* LiAu3 (space group I4/mmm), +0.75% biaxial strain in the (001) plane: WC atomic volume 16.3 A^3/atom [measured: unstrained LiAu3 (Pm-3m): volume = 15.68 Å³/atom (diffraction)]
* CoWP (space group Pnma, #62): PET-MAD-S 1.6 (machine-learned potential) atomic volume 12.0 A^3/atom
* TaWMo2Se8 (space group P-6m2, #187), -1.6% biaxial strain in the (0001) plane: GFN1-xTB (tight binding) atomic volume 18.8 A^3/atom
* YScO3 (yttrium scandate) (space group Pmm2, #25): MACE-MPA-0 (machine-learned potential) atomic volume 14.4 A^3/atom
* Ta2W3VC6 (space group Cm): r2SCAN meta-GGA atomic volume 10.6 A^3/atom
* VNbO2Se2 (space group Cmmm, #65): DFT (PBEsol) atomic volume 15.3 A^3/atom
* Ta2O5 (tantalum pentoxide) (space group Pmm2, #25): DFT (PBEsol) atomic volume 12.4 A^3/atom [measured: Ta2O5 (Pmmm): volume = 12.73 Å³/atom (diffraction)]
* NaCrMo2O8 (space group C2/c): PBE+U atomic volume 11.7 A^3/atom
* LaOH (space group Fddd, #70), at 3 GPa: PET-MAD-S 1.6 (machine-learned potential) atomic volume 16.7 A^3/atom
* VPtSi (space group F-43m): rSCAN atomic volume 16.2 A^3/atom
* ordered InSb0.25As0.75 (space group P-43m, #215): MS2 atomic volume 29.7 A^3/atom
* W2Mo2S3Se5 (space group Pm), -2.4% biaxial strain in the (001) plane: PBE+D3(BJ) atomic volume 18.2 A^3/atom
* LaAl3C3 (space group P63/mmc, #194), at 3 GPa: DFT (PBEsol) atomic volume 13.0 A^3/atom
* In2O (space group Pn-3m): PET-OMAD-S (machine-learned potential) atomic volume 21.4 A^3/atom
* GaSnTe2 (space group P4/mmm, #123): vdW-DF-cx atomic volume 29.4 A^3/atom
* cubic LaAlO3 (space group Pm-3m), +3% uniaxial strain along [001]: PET-OMat-S (machine-learned potential) atomic volume 11.2 A^3/atom [measured: unstrained LaAlO3 (Pm-3m): volume = 11.11 Å³/atom (diffraction)]
* Hf2GeSiO8 (space group I-4, #82): DFT-LDA atomic volume 9.8 A^3/atom
* rock-salt ScS (space group Fm-3m): optB88-vdW atomic volume 17.8 A^3/atom [measured: volume = 17.23 Å³/atom (diffraction)]
* pyrochlore AgTaO3 (space group Fd-3m): r2SCAN meta-GGA atomic volume 14.1 A^3/atom [measured: AgTaO3 (R3c): volume = 12.10 Å³/atom (diffraction)]
* WSSe (space group P-6m2, #187): GFN1-xTB (tight binding) atomic volume 17.9 A^3/atom
* CaBaO4 (space group P21/c): DFT (PBEsol) atomic volume 14.8 A^3/atom
* Y3InGaN5 (space group R3m): r2SCAN+rVV10 atomic volume 13.1 A^3/atom
* GaP (gallium phosphide): PBE+D3(BJ) atomic volume 20.5 A^3/atom [measured: volume = 20.24 Å³/atom (diffraction)]
* Ca4PNbS8 (space group C2/m, #12): PET-MAD-S 1.6 (machine-learned potential) atomic volume 22.6 A^3/atom